Simulation summary

When orthorhombic Mg2PtO4 [Cmmm, No. 65] is calculated with DFT-r2SCAN, the energy of formation is -2.0 eV/atom. We ran BEEF-vdW on rhombohedral Li3Ba4AlP2 [R3m, No. 160] and found that its net moment is 0.1 μB/atom. We ran r²SCAN+rVV10 on monoclinic NaAsSeS [Cc, No. 9] and found that its volume is 24 Å³/atom. When the (110) tetragonal Y2IrAu2 surface [I4/mmm, No. 139] is calculated with r²SCAN+rVV10, the work function is 3.8 eV. When YBiO3 [R-3] is calculated with r²SCAN+D4, the density is 6.87 g/cm³ and the energy above competing phases is 115 meV/atom. When Zr3Al [Pm-3m] is calculated with r²SCAN+rVV10, the volume is 21 Å³/atom. In experiments on it, the volume is 21.18 Å³/atom (diffraction). We ran BEEF-vdW on orthorhombic ZrGe2 [Cmcm, No. 63] and found that its volume is 19 Å³/atom. In experiments on ZrGe2 (Cmcm), the volume is 17.78 Å³/atom (diffraction). When monoclinic PdPtIn [C2/m, No. 12] is calculated with DFT-r2SCAN, the shear modulus is 52 GPa and the Young's modulus is 142 GPa.